Q: What does SOGGA give for monoclinic Au₄PdIn (space group C2/m)?
A: The volume is 16.8 Å³/atom.

Task: estimate the PET-OMat-S (machine-learned potential) result for orthorhombic SnSi₇ (space group Pmm2) (at a pressure of 1 GPa).
Answer: volume 21.7 Å³/atom

Task: estimate the PET-MAD-S 1.6 (machine-learned potential) result for orthorhombic YPb₂ (space group Cmcm).
Answer: volume 28.7 Å³/atom
In experiments on it, the volume is 27.77 Å³/atom (diffraction).

Task: estimate the GGA-PBEsol result for InAlO3 (space group R3m) (-3.6% biaxial strain in the (11-20) plane).
Answer: volume 10.5 Å³/atom

Q: What does TM give for tetragonal NaBaSF (space group P4/nmm) (uniaxial [001] strain of +2.4%)?
A: The volume is 22.3 Å³/atom.

Q: What does GGA-PBEsol give for CsNaCd2P2 (space group P-3m1)?
A: The volume is 26.2 Å³/atom.

Q: What does GGA-PBEsol give for Mn3W3Si2 (space group R32)?
A: The volume is 12.7 Å³/atom.

Q: What does r²SCAN give for rhombohedral Ga₃Al₂AsSb₄ (space group R3m)?
A: The volume is 27.9 Å³/atom.